Computed values

compound & symmetry & case & experiment & method & remark & work function Φ [eV] \\
\hline
CsCl-type HfRu(110) surface & - & 11.4 Å film & - & GGA-PBE & - & 4.32 \\
fluorite-type CoSi2 & Fm-3m & (111) surface, 12.3 Å film & CoSi2 (Fm-3m): work function = 4.4 eV & GGA-PBEsol & - & 5.08 \\
orthorhombic CoNi2Cu3(110) surface & Pmmm, #47 & 6.2 Å film & - & GGA-PBEsol & - & 4.99 \\
TaN & P-62m & (10-10) surface, 15.0 Å film & TaN (phase not stated): work function = 4.3 eV (film, approximate, gate metal) & optB88-vdW & - & 3.67 \\
tetragonal HfZrCN(110) surface & P4/mmm, #123 & 6.9 Å film & - & GGA-PBE & - & 2.90 \\
NbSSe & - & nanosheet, under +1% of biaxial strain in its plane & - & GGA-PBE & doubtful & 5.68 \\
orthorhombic NiAl(001) surface & Pmmn, #59 & 20.4 Å film & NiAl (CsCl structure (B2), Pm-3m): work function = 4.81 eV ((110) face, photoemission low-energy cutoff) & r²SCAN & - & 3.89 \\
LiFeN & P63mc & (11-20) surface, 7.3 Å film & - & GGA-PBEsol & doubtful & 3.46 \\
Sn2ZrPtS4Se4 & - & neutral Sn-on-Se antisite (next to 2 Sn and 1 Zr) in a sheet, 36-atom cell & - & r²SCAN+rVV10 & doubtful & 4.95 \\
monoclinic InCu3O2(100) surface & P2, #3 & 13.6 Å film & - & LDA & - & 4.39 \\
orthorhombic Ni4As3Bi(100) surface & Imm2, #44 & 5.5 Å film & - & GGA-PBEsol & - & 4.62 \\
monoclinic Ti2CoCu(010) surface & P21/m, #11 & 6.0 Å film & - & r²SCAN & - & 3.45 \\
tetragonal LaIrSi3(100) surface & I4mm, #107 & 6.4 Å film & - & LDA & - & 4.39 \\
beta-FeB & Pnma & (001) surface, 6.0 Å film & FeB (Pnma): work function = 3.6 eV & LDA & - & 5.06 \\
orthorhombic ordered NbAs0.5P0.5(100) surface & Imm2, #44 & 5.0 Å film & - & GGA-PBEsol & - & 4.62 \\
orthorhombic NiCuO4(110) surface & Imma, #74 & 6.0 Å film & - & GGA-PBEsol & - & 6.67 \\